Computed values

- Pb7Se3SnTe5 [P1, No. 1], neutral antisite selenium on the lead sublattice (SePb) (site 5 of 7), 32 atoms per supercell, pure elements as reference: HSE06 (remark: doubtful: it includes the strain energy of another functional's geometry) defect formation energy 2.14 eV
- Pt5S4Se3Te3 [P1], As substituting for S (site 4 of 4), 1 in 8: HSE12s density of states within about 0.4 eV of the Fermi level 0.128 states/eV per atom
- Fr2Te3Zn2(010) surface [C2/m, No. 12], 6.7 Å thick layer: HSE06 (remark: doubtful: the cell's symmetry or starting geometry may have kept it from a lower structure) ionization potential 4.43 eV
- ordered NiSi0.875Ge0.125 [R3, No. 146]: OFR2 (remark: doubtful: it includes the strain energy of another functional's geometry) energy of formation -0.33 eV per atom
- CrCu2GaO4 [C2/m, No. 12], cobalt replacing copper (CoCu), on 1 of 8 sublattice sites: r2SCAN+rVV10 calculated widest gap near the Fermi level 0.753 eV, calculated gap between filled and empty levels 0.753 eV [expt.: CuGa0.5Cr0.5O2 (alloy, rhombohedral delafossite, R-3m): band gap = 2.79 eV (film, 300 K, UV-Vis transmittance)]
- K2CdGeSe4, (100) film, about 8 Å thick (on the ordered crystal's own axes), with Te for the outermost Se: PBEsol mean distance to the nearest neighbour 2.691 Å, height between the outermost atoms 6.819 Å, distance from a replaced site to the nearest atom of the rest of the film 2.497 Å
- Al8AsN4P3 [Cm, No. 8]: r²SCAN volume 14.8 Å³ per atom
- BaBi3Ti(10-10) surface [P63/mmc, No. 194], 19.5 Å thick layer: BEEF-vdW density of states within about 0.2 eV of the Fermi level 0.637 states/eV per atom
- Cs2H2S4Th [P-1, No. 2], phosphorus replacing sulfur (PS) (next to 2 Th), on 1 of 16 sublattice sites: r²SCAN net spin moment of the cell 1 μB
- B2Ba2ClO6Y [P21/m, No. 11], neutral vacant oxygen site (VO) (site 2 of 4), 48 atoms per supercell, pure elements as reference: PBEsol defect formation energy 6.28 eV
- Y3Sc2Sb3 [P63/mcm], Lu substituting for Y, 1 in 12: r²SCAN substitution energy 0.30 eV
- Co5Mo(10-10) surface [P-62m, No. 189], 3.8 Å thick layer: r2SCAN+rVV10 surface energy 2.99 J/m²
- AsCuO2 [P-1, No. 2], ultrathin sheet, 1-layer: r2SCAN+D3(BJ) hole mass (harmonic mean over directions) 0.913 m_e
- HfRhSi [Pnma, No. 62]: PET-OMat-S (machine-learned potential) shear modulus (Hill average) 85.61 GPa, Young's modulus (Hill average) 222.2 GPa, Poisson's ratio (Hill average) 0.298, longitudinal speed of sound in a polycrystal 5.248 km/s, transverse speed of sound in a polycrystal 2.816 km/s, elastic Debye temperature 372.6 K
- CuRh2Zr [P4/mmm, No. 123]: SOGGA density of states within about 0.4 eV of the Fermi level 0.849 states/eV per atom
- VW2 [I4/mmm], Ti substituting for V, 1 in 9: r²SCAN lattice constant a 3.112 Å, lattice constant c 9.299 Å, mean distance from the doped site to its 8 nearest neighbours 2.706 Å, change in volume per atom 0.631 %
- Cs2MoO2S2 [C2/c, No. 15]: r²SCAN volume 29.1 Å³ per atom
- Ta2Pd3 [I4/mmm]: HSEsol density of states within about 0.2 eV of the Fermi level 0.460 states/eV per atom
- CrCu3Pd3(0001) surface [P63/m, No. 176], 4.4 Å thick layer: HSE06 (remark: not the ground state) net moment 0.66 μB per atom
- CoNi2Ru3(010) surface [Cm, No. 8], 7.8 Å thick layer: BEEF-vdW density of states within about 0.2 eV of the Fermi level 1.336 states/eV per atom, spin polarisation near the Fermi level 1.79 %, largest spin moment on one atom 1.625 μB
- ordered In0.25Ga0.75Se, neutral vacant gallium site (VGa) (site 1 of 3) in a sheet, periodic cell with 32 atoms: r2SCAN+rVV10 (remark: doubtful) net spin moment of the cell 0.000 μB, largest spin moment on one atom 0.000 μB
- gamma-AlTi: r²SCAN density of states within about 0.4 eV of the Fermi level 0.806 states/eV per atom
- H3OBr, neutral H vacancy in a sheet, 35-atom cell: r²SCAN net spin moment of the cell 1 μB, largest spin moment on one atom 0.410 μB
- Al4CuNi2Pt [P4mm, No. 99]: r2SCAN+rVV10 volume 12.6 Å³ per atom